Simulation summary

L10 PdAg; PBEsol; ⟨ρλ⟩ (orientational average) 9.190 10⁻¹⁶ Ω m²; (ρλ)_ab 8.303 10⁻¹⁶ Ω m²; (ρλ)_c 11.69 10⁻¹⁶ Ω m²; isotropic Poisson ratio (VRH) 0.355; longitudinal sound velocity vl (polycrystalline) 4.433 km/s; vt (polycrystal) 2.101 km/s
C (Fd-3m), +2% biaxial strain in the (001) plane; PET-MAD-S 1.6 (machine-learned potential); strain energy 14.48 meV atom⁻¹; ⟨σ∥⟩ (tension positive) 20.22 GPa
rhombohedral AlBAs2 (R3m, rhombohedral); PBEsol; bulk modulus B0 91 GPa
monoclinic ordered CdSe0.25S0.75 (Cm, monoclinic); PET-OMAD-S (machine-learned potential); volume 25.6 Å3/atom
tetragonal ordered Sc0.5Ga0.5N (P-4m2, tetragonal); PBEsol (remark: without LO-TO splitting); highest Γ-point phonon frequency 686 cm⁻¹
CrB-type vanadium monoboride (Cmcm, orthorhombic); PBEsol; lowest zone-center optical phonon frequency (negative if imaginary) 292.4 cm⁻¹; electron-phonon coupling strength λ 0.186; conduction-electron mean free path at 300 K 15.40 nm
Cd2ZnS3 (I-4m2); PET-OMAD-S+D3(BJ) (machine-learned potential); volume 22.1 Å3/atom
monoclinic hafnium oxide; PET-OMAD-S (machine-learned potential); bulk modulus B0 193 GPa; vs experiment: bulk modulus 195 GPa (X-ray diffraction under pressure)
cubic CaTl3 (Pm-3m, cubic), at the lattice parameters of LaTl3; PBEsol; density of electronic states g(E) within roughly 0.2 eV on either side of the Fermi level 0.559 states/eV per atom; average vF 8.830 10⁵ m/s
tetragonal B3N2As (I-4m2, tetragonal); GW (G0W0 from PBE); computed bandgap energy 1.61 eV
RhCuAl2 (P3m1); r²SCAN (remark: doubtful); density of electronic states g(E) within roughly 0.2 eV on either side of the Fermi level 0.441 states/eV per atom
rhombohedral calcium metasilicate (R-3c, rhombohedral); PBEsol; C33 84.11 GPa; C44 33.96 GPa; isotropic Poisson ratio (VRH) 0.302; longitudinal sound velocity vl (polycrystalline) 6.597 km/s; vt (polycrystal) 3.511 km/s; elastic-constant Debye temperature TD 489.6 K; vs experiment: CaSiO3 (wollastonite, P-1): longitudinal speed of sound 7.48 km/s, transverse speed of sound 4.26 km/s, Debye temperature 594 K (from elastic constants)
anti-CdCl2-type Cs2O (R-3m), at 4.5 GPa; PBEsol; elastic-constant Debye temperature TD 160.7 K
In3GaP4 (P-4m2); LDA; volume 23.3 Å3/atom
trigonal AlBPSb (P3m1, trigonal); PBEsol; bulk modulus B0 91 GPa
half-Heusler TaCoSn; LDA; effective mass of electrons 1.19 m₀
antifluorite sodium telluride; LDA; isotropic Poisson ratio (VRH) 0.271; longitudinal sound velocity vl (polycrystalline) 3.561 km/s; vt (polycrystal) 1.996 km/s; elastic-constant Debye temperature TD 212.9 K
antiperovskite Sr3NSb (Pm-3m, cubic); HSE06@PBE; computed bandgap energy 1.16 eV; vs experiment: optical gap 1.15 eV (at an unstated temperature, by diffuse reflectance, on a powder)
Heusler LuPd2In (Fm-3m, cubic); PBEsol; density 11.51 g/cm^3; mean nearest-neighbour (NN) spacing 2.866 Å; unit-cell edge length a 6.619 Å; mean Lu-site bond distance (CN = 8) 2.866 Å; vs experiment: a = 6.635 Å (powder X-ray diffraction)
cubic trinickel silicide (Pm-3m, cubic), uniaxial strain ∥ [111]: +1.6%; PBEsol (remark: doubtful); ρ(300 K) 38.2 μΩ·cm; vs experiment: unstrained Ni3Si (Pm-3m): resistivity 93 μΩ cm (293 K)
rock-salt NaF (Fm-3m), -1% uniaxial strain along [110]; PBEsol; computed direct gap Eg,dir 6.193 eV; vs experiment: unstrained NaF (NaCl structure, Fm-3m): band gap 11.6 eV
cubic ZrGa2Al (Fm-3m, cubic); AM05; volume 17.5 Å3/atom
tetragonal HgZn2SeTe2 (I-4m2, tetragonal); rSCAN; hole effective mass (harmonic mean over directions) 0.145 m₀
NaCl-type yttrium monosulfide; r²SCAN; density of electronic states g(E) within roughly 0.2 eV on either side of the Fermi level 0.440 states/eV per atom; average vF 9.025 10⁵ m/s; directionally averaged bare plasma frequency 6.880 eV; ⟨ρλ⟩ (orientational average) 10.04 10⁻¹⁶ Ω m²